Computed values

crystal	symmetry	case	method	remark	result	lab value
orthorhombic Ba₂TiSnO₆ (barium titanium tin oxide)	Amm2, no. 38	Zr incorporated on the Ti sublattice, 1-in-4 replacement	PBEsol	-	lattice constant a 8.131 Å; lattice constant b 5.809 Å; lattice constant c 5.817 Å; mean distance from the doped site to its 4 nearest neighbours 2.079 Å; change in volume per atom 1.260 %	-
CdHgZn2P2BrCl	Cm	-	PET-OMAD-S (machine-learned potential)	-	bulk modulus 35 GPa	-
tetragonal Cr₃GeN(100) surface	P-42₁m, no. 113	slab thickness = 5.3 Å	LDA	doubtful	work function 4.05 eV	-
monoclinic ordered Sn₀.₂₅Ge₀.₁₂₅Si₀.₆₂₅	Pm, no. 6	neutral Si interstitial, simulation box of 32 atoms	LDA	-	largest shift of a host atom 0.721 Å	-
orthorhombic PbSe (lead selenide)	Cmcm, no. 63	2D sheet, thickness of 3 layers	rev-vdW-DF2	-	electron affinity 3.68 eV	PbSe (Fm-3m): electron affinity = 4.2 eV
Co	Fm-3m	(110) surface, 7.4 Å film	PBE	doubtful: it includes the strain energy of another functional's geometry	surface energy 2.46 J/m2	Co (Fm-3m): mean surface energy = 1.95 J/m² (solid at melting point)
monoclinic ordered KCl₀.₈I₀.₂	C2/m, no. 12	neutral vacant Cl site (site 1 of 2), simulation box of 30 atoms	r2SCAN	-	largest spin moment on one atom 0.010 μB	-
Hf2Ta3C5	C2/m	neutral Ta vacancy (site 1 of 2), 30-atom cell, from the pure elements	MACE-MPA-0 (machine-learned potential)	-	defect formation energy 5.96 eV	-
AgCuO	P4322	(100) surface, 4.4 Å film	optB88-vdW	-	surface energy 0.90 J/m2	-
orthorhombic ZrAs₂ (zirconium arsenide)	Pnma, no. 62	-	PET-MAD-S 1.6 (machine-learned potential)	-	energy of formation -0.95 eV/atom	-
rhombohedral NaLiGeTeO₆	R3, no. 146	Sn incorporated on the Ge sublattice, 1-in-4 replacement	HSE06@PBE	-	computed widest gap near the Fermi level 4.846 eV; computed gap between filled and empty levels 4.846 eV	-
orthorhombic ordered Sn₀.₅Ge₀.₅HfO₄	Imm2, no. 44	-	SevenNet-l3i5 (machine-learned potential)	-	volume 12.0 Å³/atom	-
InGa3TeSe3	P3m1	Pb substituting for In, 1 in 4	PBE+D3(BJ)	-	lattice constant a 3.921 Å; lattice constant c 16.35 Å; mean distance from the doped site to its 4 nearest neighbours 2.879 Å; change in volume per atom 1.034 %	-
NiRu3Si8	Pm-3m	-	PBE	-	volume 14.7 Å³/atom	-
L12 Au₃Cu	-	Ni incorporated on the Cu sublattice, 1-in-8 replacement	PBEsol	-	lattice constant a 3.971 Å; mean distance from the doped site to its 12 nearest neighbours 2.800 Å; change in volume per atom -0.257 %	-
monoclinic ordered Cd₀.₅Zn₀.₅Te	Cm, no. 8	-	PBE	-	computed band gap 0.83 eV	-
tetragonal CuO (copper oxide)	P4₂/mmc, no. 131	(101) surface plane, slab thickness = 10.3 Å	PBE	-	density of states within about 0.2 eV of the Fermi level 0.624 states/eV per atom	-
monoclinic ordered BaI₀.₂₅Cl₁.₇₅	Pm, no. 6	neutral vacant Cl site (site 6 of 7), simulation box of 24 atoms	LDA	-	mean outward shift of the defect site's first shell of neighbours -0.048 Å; largest shift of a host atom 0.129 Å	-
orthorhombic HfTaNb₄N₆ (hafnium tantalum niobium nitride)	Amm2, no. 38	neutral vacant Nb site (site 2 of 4), 24-atom supercell, elemental reference states	PET-OMat-S (machine-learned potential)	-	defect formation energy 1.22 eV	-
monoclinic WMo₂C₃ (tungsten molybdenum carbide)	Cm, no. 8	-	r2SCAN	-	density of states within about 0.2 eV of the Fermi level 0.182 states/eV per atom	-
cubic SrCl₂(111) surface	-	slab thickness = 4.0 Å	PBE+D4	-	surface energy 0.27 J/m2	-
YNbO4	P2/c	-	HSE06@PBE	-	computed widest gap near the Fermi level 5.396 eV; computed gap between filled and empty levels 5.396 eV	YNbO4 (monoclinic fergusonite, C2/c): band gap = 4.55 eV (powder, UV-vis diffuse reflectance)
rock-salt CdS(110) surface	-	slab thickness = 17.2 Å	HSE06	-	computed smallest direct gap 0.917 eV	bulk CdS (wurtzite, P63mc): band gap = 2.45 eV (direct)
trigonal AuNiSb₂ (gold nickel antimonide)	P-3m1, no. 164	(11-20) surface plane, slab thickness = 8.4 Å	PBE	-	surface energy 0.58 J/m2	-
V4AlC3 MAX phase	P63/mmc	B substituting for C (site 2 of 2), 16.7% B	LDA	-	density of states within about 0.4 eV of the Fermi level 0.377 states/eV per atom	-
cubic Hf-Ru-Ni compound Hf₂RuNi(110) surface	Fm-3m, no. 225	slab thickness = 6.8 Å	rVV10	-	work function 4.37 eV	-
tetragonal Sr₂TiNbO₆ (strontium titanium niobium oxide)	P4/mmm, no. 123	-	PBEsol	-	energy of formation -3.11 eV/atom	-
cubic NbO (niobium oxide)	Pm-3m, no. 221	(110) surface plane, slab thickness = 13.8 Å	r2SCAN	-	computed band gap 0.00 eV	bulk NbO (Pm-3m): band gap = 0 eV (a metal, no gap)
HfSiO4	F-43m	(110) surface, 8.7 Å film	PBEsol	-	electron affinity 5.13 eV	-
rhombohedral VTiCN(11-20) surface	R3m, no. 160	slab thickness = 8.8 Å	LDA	-	work function 4.09 eV	-
monoclinic SnPtS₄ (tin platinum sulfide)	C2/m, no. 12	2D sheet, thickness of 4 layers	HSE06@PBE	-	computed smallest direct gap 1.694 eV	-
W(110) surface	-	slab thickness = 11.2 Å	PW91	doubtful: it includes the strain energy of another functional's geometry	surface energy 3.16 J/m2	W (Im-3m): mean surface energy = 2.9 J/m² (crystal-vapor)